DFT results

## MgSnN<sub>2</sub> (P3m1), under biaxial strain of -3% in the (0001) plane, other dimensions fixed
WC results
lowest optical phonon at the zone centre (negative if imaginary): 112.8 cm⁻¹

## GeSc<sub>2</sub>SeTe<sub>3</sub> (Imm2), +3% uniaxial strain parallel to [010]
PET-OMAD-S+D3(BJ) (machine-learned potential) results
volume: 26.0 Å³/atom

## MnCoP (Pnma)
PBEsol results
longest distance from P to its first shell of neighbours: 2.487 Å

## Ag<sub>3</sub>As (P6<sub>3</sub>cm), +4.5% biaxial strain parallel to (0001)
PET-OMAD-S (machine-learned potential) results
energy relative to the unstrained cell: 26.50 meV/atom
mean in-plane stress, positive in tension: 5.003 GPa

## ordered Sn<sub>0.5</sub>Ge<sub>0.5</sub>O<sub>2</sub> (Pnc2), +1.5% biaxial strain parallel to (001)
r2SCAN results
calculated smallest direct gap: 1.840 eV

## monoclinic NaOH (P2<sub>1</sub>/m), +1.5% uniaxial strain parallel to [010]
PBEsol results
remark: without LO-TO splitting
highest zone-center phonon: 3757 cm-1

## Bi<sub>2</sub>FeAlO<sub>6</sub> (P4/mmm)
PBE results
lattice constant a: 3.803 Å
lattice constant c: 7.703 Å
density: 8.893 g/cm³
mean distance to the nearest neighbour: 2.059 Å

## CrBr<sub>3</sub> (R-3), -1.5% biaxial strain parallel to (0001)
vdW-DF-C09 results
magnetic moment: 0.75 μB/atom
measured: unstrained CrBr3 (layered rhombohedral, R-3): saturation moment per atom 0.75 μB (magnetization)

## 3R-MoSSe (R3m), -1% biaxial strain parallel to (0001)
PBE+D3(BJ) results
static dielectric constant: 14.2

## HfTiSe2Te2, sheet
r2SCAN results
lattice constant a: 3.786 Å
lattice constant b: 6.554 Å
mean distance to the nearest neighbour: 2.662 Å
height between the outermost atoms: 3.286 Å

## TaMnZnAl<sub>9</sub> (P-6m2)
PBE results
volume: 16.4 Å³/atom

## 1T-TiSe<sub>2</sub> (P-3m1), at 6 GPa
r2SCAN+D3(BJ) results
density of states within about 0.2 eV of the Fermi level: 0.258 states/eV per atom
mean Fermi velocity: 4.137 10⁵ m/s

## TaV<sub>3</sub>O<sub>8</sub> (Amm2)
r2SCAN results
density of states within about 0.4 eV of the Fermi level: 0.296 states/eV per atom
spin polarisation near the Fermi level: 99.91 %
largest spin moment on one atom: 1.692 μB

## Sn<sub>2</sub>W<sub>2</sub>Se<sub>5</sub>Te<sub>3</sub> (P3m1)
MACE-MPA-0 (machine-learned potential) results
remark: doubtful: it includes the strain energy of another functional's geometry
formation energy: -0.14 eV/atom

## Zr4Fe6AlSb (P-3m1), no spin
PBEsol results
lattice constant a: 5.071 Å
lattice constant c: 7.881 Å
density: 8.030 g/cm³
mean distance to the nearest neighbour: 2.522 Å

## TiZr<sub>2</sub>SiO<sub>8</sub> (I-4)
PBEsol results
density: 5.226 g/cm³
mean distance to the nearest neighbour: 1.819 Å
lattice constant a: 4.854 Å
lattice constant c: 10.42 Å
mean distance from the Ti site to its 4 nearest neighbours: 1.845 Å

## SnZnSeTe (Pm)
revPBE results
remark: doubtful: it includes the strain energy of another functional's geometry
formation energy: -0.29 eV/atom

## rutile MoO<sub>2</sub> (P4<sub>2</sub>/mnm)
PBEsol results
magnetic moment: 0.62 μB/atom

## CrInF5 (Immm)
MACE-MPA-0 (machine-learned potential) results
volume: 16.0 Å³/atom

## PtPd<sub>2</sub>Ni<sub>3</sub>Si<sub>3</sub> (Pm), +1% biaxial strain parallel to (001)
optB88-vdW results
volume: 13.5 Å³/atom

## PbHgSSe (R3m)
PET-OMat-S (machine-learned potential) results
volume: 33.1 Å³/atom

## Nd<sub>2</sub>O<sub>2</sub>Se (P-3m1), under biaxial strain of +2% in the (0001) plane, other dimensions fixed
r2SCAN results
magnetic moment: 1.20 μB/atom

## Sc2C2IBr, sheet
PBEsol results
remark: doubtful
work function: 4.86 eV

## Ni2CuAl2 (I4/mmm)
PBEsol results
density: 6.548 g/cm³
mean distance to the nearest neighbour: 2.439 Å
lattice constant a: 2.948 Å
lattice constant c: 13.71 Å
mean distance from the Ni site to its 8 nearest neighbours: 2.463 Å